DFT results

Calculations on Fe2Pt3Ni3 (P4mm) (-1.5% biaxial strain in the (001) plane) with MACE-MPA-0 (machine-learned potential) yield a volume per atom of 13.1 Å^3/atom.

Calculations on LiRhAl<sub>2</sub> (#225) with PBE yield a volume per atom of 13.9 Å^3/atom. Experiment gives it a volume of 13.35 Å³/atom (diffraction).

Calculations on cubic cesium lead bromide with PET-OMat-S (machine-learned potential) yield a volume per atom of 43.3 Å^3/atom. Experimentally, CsPbBr3 (Pm-3m) has a volume of 40.45 Å³/atom (diffraction).

With PET-MAD-S 1.6 (machine-learned potential), we obtain for TaVS<sub>5</sub> (#107) a volume per atom of 31.6 Å^3/atom.

With LDA, we obtain for Ga2PBr (P3m1) a volume per atom of 26.0 Å^3/atom.

Calculations on RuSi<sub>2</sub> (#225) with PBE yield a volume per atom of 15.2 Å^3/atom.

Calculations on GaAlNP (#156) ((0001)-plane biaxial strain: -1%) with PBE yield a volume per atom of 15.5 Å^3/atom.

Calculations on Ti<sub>2</sub>MoIrSi<sub>4</sub> (#6) ((001)-plane biaxial strain: -1.5%) with PBE yield a volume per atom of 14.3 Å^3/atom.

Calculations on In<sub>2</sub>GaAsSb<sub>2</sub> (#156) (1.5 GPa) with RPBE yield a volume per atom of 32.0 Å^3/atom.

With PBE+U, we obtain for Fe<sub>9</sub>Ni<sub>3</sub>O<sub>16</sub> (#25) a volume per atom of 11.1 Å^3/atom.

With WC, we obtain for beta-silicon nitride a volume per atom of 10.6 Å^3/atom. Experiment gives it a volume of 10.42 Å³/atom (diffraction).

With PBEsol, we obtain for Na4MgAu (I422) a volume per atom of 27.7 Å^3/atom.

With r2SCAN, we obtain for NbMoGe2Si2 (Pm) a volume per atom of 15.5 Å^3/atom.

Calculations on Pt<sub>5</sub>PdGe<sub>2</sub>Si (#38) ((001)-plane biaxial strain: +0.8%) with MACE-MPA-0 (machine-learned potential) yield a volume per atom of 15.4 Å^3/atom.

Calculations on ZnO (zinc oxide) ((0001)-plane biaxial strain: +0.75%) with PBEsol yield a volume per atom of 11.9 Å^3/atom. Experiment gives unstrained ZnO (P63mc) a volume of 11.90 Å³/atom (298 K, diffraction).

Calculations on FeRu (Fd-3m) with PET-OMat-S (machine-learned potential) (remark: not the ground state) yield a volume per atom of 12.9 Å^3/atom.

With PBEsol, we obtain for HfMo<sub>3</sub>N<sub>4</sub> (#164) a volume per atom of 10.2 Å^3/atom.

Calculations on Fe<sub>5</sub>Mn<sub>3</sub> (#229) with MEAM (force field) yield a volume per atom of 11.9 Å^3/atom.

With PW91, we obtain for SrAl<sub>4</sub> (#139) ((110)-plane biaxial strain: +1.5%) a volume per atom of 23.0 Å^3/atom.

With PET-OMAD-S (machine-learned potential), we obtain for In<sub>2</sub>AlAs<sub>3</sub> (#119) a volume per atom of 26.3 Å^3/atom.

Calculations on C15 CaPd<sub>2</sub> (#227) (12 GPa) with revTPSS yield a volume per atom of 17.0 Å^3/atom.

With CHGNet 0.3.0 (machine-learned potential), we obtain for Pb<sub>3</sub>Hg<sub>3</sub>Sb<sub>2</sub>WO<sub>14</sub> (#150) a volume per atom of 18.1 Å^3/atom.

With r2SCAN+rVV10, we obtain for SiSn (#156) a volume per atom of 26.9 Å^3/atom.

With MS2, we obtain for Y<sub>2</sub>GaInN<sub>4</sub> (#119) a volume per atom of 13.0 Å^3/atom.

With PBE, we obtain for MgZnSiGeO<sub>6</sub> (#146) (+1% [0001] uniaxial strain) a volume per atom of 9.7 Å^3/atom.

Calculations on Ti2VMoN4 (Cm) (+1.2% biaxial strain in the (010) plane) with GFN1-xTB (tight binding) yield a volume per atom of 8.6 Å^3/atom.

With PBE, we obtain for NiAs-type MoN (P63/mmc) (+2% biaxial strain in the (0001) plane) a volume per atom of 10.5 Å^3/atom. As measured, unstrained MoN (P63mc) has a volume of 10.01 Å³/atom (diffraction).

With PBE, we obtain for Sn4Ge3Si3 (Imm2) (+0.75% uniaxial strain along [001]) a volume per atom of 27.5 Å^3/atom.

Calculations on cubic CsGeI3 (Pm-3m) with r2SCAN+D3(BJ) yield a volume per atom of 41.5 Å^3/atom. Experimentally, CsGeI3 (R3m) has a volume of 42.79 Å³/atom (293 K, diffraction).

With PBEsol, we obtain for HfZrGe<sub>2</sub>O<sub>8</sub> (#89) ((001)-plane biaxial strain: +2.4%) a volume per atom of 10.5 Å^3/atom.

With SevenNet-l3i5 (machine-learned potential), we obtain for CoNi<sub>2</sub>B<sub>3</sub> (#38) ((001)-plane biaxial strain: +1%) a volume per atom of 8.1 Å^3/atom.

Calculations on CoAg (#187) (-2.4% [1-100] uniaxial strain) with EAM (force field) yield a volume per atom of 14.2 Å^3/atom.